First-principles data

Task: estimate the BEEF-vdW result for orthorhombic CO in Pnma (at 2 gigapascals).
Answer: average volume per atom 18.1 Å^3/atom

Task: estimate the r²SCAN+D3(BJ)-ATM result for monoclinic C₂CdN₂Se₂ in P2₁/c.
Answer: electron band mass 0.98 m_e

Task: estimate the DFT-HSE06 result for MgAsP in Pna21.
Answer: calculated energy gap 1.99 eV

Q: What does PBEsol+SOC give for Cu3Au-type Ni₃Pt ((111) in-plane biaxial strain of +2%, no out-of-plane cell relaxation)?
A: The mean density of states in a window of roughly ±0.2 eV centred on EF is 1.707 states/eV per atom, the largest atomic spin magnetic moment is 0.670 Bohr magnetons and the maximum on-site orbital magnetic moment (absolute value) is 0.110 Bohr magnetons.

Task: estimate the DFT-r2SCAN result for Hf5ZrZn2O2 in Amm2 (at 8 GPa).
Answer: average volume per atom 15.6 Å^3/atom

Q: What does vdW-DF-cx give for rhombohedral SnCoBr₆ in R-3 (remark: doubtful: it includes the strain energy of another functional's geometry)?
A: The enthalpy of formation is -0.71 eV/atom.

Task: estimate the rev-vdW-DF2 result for Nb2SiSTe in P3m1.
Answer: enthalpy of formation -0.57 eV/atom

Q: What does DFT-HSE06 give for rhombohedral perovskite AlLaO₃ (-1% (10-10) biaxial strain)?
A: The average volume per atom is 10.7 Å^3/atom.
When unstrained AlLaO3 (R-3c) is measured, the volume is 10.85 Å³/atom (diffraction).

Task: estimate the DFT (LDA) result for tetragonal Ga₂Au₂Sr in P4/nmm (at 2 gigapascals).
Answer: average volume per atom 20.0 Å^3/atom

Task: estimate the DFT-r2SCAN result for rhombohedral AlCdSbTe in R3m.
Answer: C33 92.75 GPa, C44 19.51 GPa, ν_VRH 0.296, longitudinal wave speed cL in a polycrystal 3.923 km/s, speed of sound (shear waves, polycrystal) 2.111 km/s and Debye temperature derived from elastic moduli 220.9 K

Task: estimate the Stillinger-Weber (force field) result for Hg2SSe in R3m (R3m order with 12% unlike pairs).
Answer: average volume per atom 26.6 Å^3/atom

Q: What does rev-vdW-DF2 give for monoclinic Pt₂ZrS₆ in C2/m?
A: The calculated energy gap is 0.71 eV.

Task: estimate the DFT-HSE06 result for rhombohedral FeV₃Ti₂ in R-3m.
Answer: average volume per atom 13.8 Å^3/atom

Q: What does DFT-PBEsol give for tetragonal Fe₂HfB₂ in I4/mmm (+1.5% (001) biaxial strain) (remark: doubtful)?
A: The strain energy is 7.327 meV per atom.

Q: What does PBEsol+SOC give for tetragonal Bi₂NdO₄Cl in P4/mmm?
A: The magnetization M is 0.36 μB per atom.

Task: estimate the MACE-MPA-0 (machine-learned potential) result for tetragonal NiCuSr₂O₃Se in P4/nmm.
Answer: K0 63 GPa

Q: What does HISS give for triclinic C₃H₃N₇S₃ in P-1?
A: The calculated direct gap Eg,dir is 2.154 eV.

Task: estimate the optB88-vdW result for monoclinic Cd₃SbI₃ in Pm.
Answer: hole effective mass (harmonic mean over directions) 0.212 m_e

Task: estimate the DFT-PBEsol result for tetragonal PdNi₃ in I4/mmm (magnetic ordering: ferromagnetic).
Answer: mean density of states in a window of roughly ±0.4 eV centred on EF 1.475 states/eV per atom, spin polarization near the Fermi level -65.78 % and largest atomic spin magnetic moment 0.745 Bohr magnetons

Q: What does DFT-PBEsol give for cubic SnHg₃S₄ in Pm-3m (remark: without LO-TO splitting)?
A: The highest phonon wavenumber at q = 0 (without LO–TO splitting) is 242 1/cm.

Q: What does HLE17 give for a sheet of NbSe2Cl2 (-1% uniaxial strain in its plane, at right angles to a shortest lattice vector)?
A: The electron band mass is 1.29 m_e.

Q: What does DFT (LDA) give for CoRuAgCu in Pmm2?
A: The mean density of states in a window of roughly ±0.2 eV centred on EF is 1.243 states/eV per atom, the average vF is 2.663 10⁵ m/s, the spin polarization near the Fermi level is -39.65 % and the largest atomic spin magnetic moment is 1.447 Bohr magnetons.

Task: estimate the DFT-PBEsol result for rhombohedral V₃TiC₃ in R3m (-1.5% (0001) biaxial strain).
Answer: mean density of states in a window of roughly ±0.2 eV centred on EF 0.638 states/eV per atom, strain energy 5.704 meV per atom and average in-plane stress (σxx + σyy)/2 (tensile > 0) -6.502 GPa

Task: estimate the DFT-r2SCAN result for hexagonal Co₇Ti in P-6m2 (remark: doubtful).
Answer: enthalpy of formation -0.03 eV/atom